InGaCu<sub>2</sub>O<sub>4</sub> (P-3m1) by LDA (VWN) -> calculated minimum direct band gap 0.983 eV
BaTiS3 (R3m) by PBEsol (remark: doubtful: the gap is so narrow that the bands may be crossed or inverted) -> calculated minimum direct band gap 0.855 eV; vs experimental value: BaTiS3 (hexagonal room-temperature phase, P63cm): band gap 0.3 eV (300 K, scanning tunnelling spectroscopy)
beta-Si3N4 (P63/m), +1.6% biaxial strain in the (11-20) plane, other dimensions held by HSE06@PBE -> calculated minimum direct band gap 5.819 eV; vs experimental value: unstrained Si3N4 (c (cubic), Fd-3m): band gap 4.8 eV
InGaS2 (P63mc), +3% biaxial strain in the (0001) plane by PBE0@PBE -> calculated minimum direct band gap 1.874 eV
zinc-blende boron phosphide (F-43m) by PBEsol -> calculated minimum direct band gap 3.379 eV; vs experimental value: BP (F-43m): smallest direct gap 4.25 eV (film, photo- and electroreflectance)
La3AgSnS7 (P63), on the lattice of La3AgGeS7 by PBE -> calculated minimum direct band gap 2.061 eV
ZrHfSSe<sub>3</sub> (P3m1), (0001) plane strained biaxially by +0.75% by HSE06 -> calculated minimum direct band gap 1.731 eV
HfSr<sub>2</sub>O<sub>4</sub> (I4/mmm), pressure: 6 GPa by PBEsol -> calculated minimum direct band gap 3.707 eV